Calculated properties

| crystal | symmetry | system | functional | remark | result | measured |
|---|---|---|---|---|---|---|
| Mg4La3Sr | P4/mmm | - | GGA-PBEsol | - | V/N 31 A^3/atom | - |
| SnHfMoS6 | P3m1 | - | PBEsol+DMFT | - | maximum long-time d-shell magnetic moment in the paramagnetic phase 0.425 μ_B; maximum equal-time d-shell moment 1.910 μ_B; ratio of the quasiparticle effective mass to the band mass 1.390 | - |
| InPdPtLa | P63mc | - | GGA-PBEsol | - | V/N 21 A^3/atom | - |
| BaPbSn2O6 | Amm2 | - | r2SCAN meta-GGA | - | average electron effective mass 0.28 m_e | - |
| Zn2Hg4Se5Te | P3m1 | - | PET-OMat-S (machine-learned potential) | - | V/N 29 A^3/atom | - |
| Ti2Ba3O7 | Imm2 | under biaxial strain of -2% in the (010) plane | GGA-PBEsol | - | elastic strain energy 9.187 meV/atom; average of the two in-plane principal stresses (tension taken as positive) -5.541 GPa | - |
| MoCaBa2O6 | I4/m | - | AM05 | doubtful: it includes the strain energy of another functional's geometry | ΔEf -2.8 eV/atom | - |
| AuKH3 | I4/mmm | - | GGA-PBEsol | doubtful | average electron effective mass 0.17 m_e | - |
| TiZrHf2N4 | C2/m | - | GGA-PBEsol | - | V/N 11 A^3/atom | - |
| Zn4CdMgS6 | Cm | - | HSE06 hybrid DFT | - | a 6.794 Å; unit cell dimension b 11.77 Å; c-axis lattice parameter 6.385 Å; ρ 3.842 g/cm3; mean NN distance 2.375 Å; angle between the a and c axes of the conventional cell 90.04 deg | - |
| CaAg2Br4 | C2/m | - | GGA-PBEsol | - | elastic Debye temperature θD 127.5 K | - |
| Ga2AlZn3Hf | C2/m | C2/m chemical order, 33% hetero-pairs | r²SCAN+SOC | - | N(E) within ~0.4 eV of EF 0.263 states/eV per atom | - |
| U2NBiS2 | P-4m2 | - | r2SCAN meta-GGA | - | ΔEf -0.9 eV/atom | - |
| InPd3Mg4 | P4/mmm | - | PET-OMat-S (machine-learned potential) | doubtful: it relaxed to a cell whose proportions differ from the given one's by over 8% | V/N 18 A^3/atom | - |
| ZrPt3Ge2Si2 | Pm | - | HSE06 hybrid DFT | - | N(E) within ~0.2 eV of EF 0.250 states/eV per atom | - |
| AgZn2Au | P4/mmm | - | PET-MAD-S 1.6 (machine-learned potential) | - | V/N 16 A^3/atom | AgZn2Au (Fm-3m): volume = 15.60 Å³/atom (diffraction) |